Simulation summary

We ran r2SCAN+rVV10 on Fr₃TlAs₂ (#72) and found that its cell volume per atom is 42.5 Å³ per atom.
We ran r²SCAN on Ca3Ag3SiP2 (P-62m) and found that its cell volume per atom is 20.0 Å³ per atom.
When Rb₂GeAs₂Se₆ (#147) is calculated with r2SCAN+rVV10, the cell volume per atom is 28.7 Å³ per atom.
When CaLaNi₂P₂ (#164) is calculated with r²SCAN, the cell volume per atom is 18.4 Å³ per atom.
When CsRb₂Tl₃Cl₆ (#12) is calculated with r2SCAN+rVV10, the cell volume per atom is 34.6 Å³ per atom.
We ran r²SCAN on SrPdIn₂ (#63) and found that its cell volume per atom is 24.7 Å³ per atom.
When NaTl2F3 (Immm) is calculated with r2SCAN+rVV10, the cell volume per atom is 17.6 Å³ per atom.
When ZrV₂Ga₄ (#139) is calculated with r²SCAN, the cell volume per atom is 15.5 Å³ per atom.
We ran r²SCAN on La₆Ag₃Al (#11) and found that its cell volume per atom is 29.5 Å³ per atom.
We ran r²SCAN on BaSc₂O₄ (#62) and found that its cell volume per atom is 13.4 Å³ per atom. Experiment gives BaSc2O4 (C2/c) a volume of 14.05 Å³/atom (diffraction).
We ran r²SCAN on LiBSe₂ (#122) and found that its cell volume per atom is 17.8 Å³ per atom.
We ran r²SCAN on Zr2VSe4 (C2/m) and found that its cell volume per atom is 21.7 Å³ per atom.
When Cu₁₂VAs₃S₁₆ (#161) is calculated with r²SCAN, the cell volume per atom is 18.1 Å³ per atom.
We ran r²SCAN on AgSbSiO₅ (#52) and found that its cell volume per atom is 13.5 Å³ per atom.
When EuAuIn (#62) is calculated with r²SCAN, the cell volume per atom is 25.1 Å³ per atom. In experiments on it, the volume is 25.03 Å³/atom (diffraction).
We ran r²SCAN on Nb₂RuAl₃ (#194) and found that its cell volume per atom is 15.4 Å³ per atom.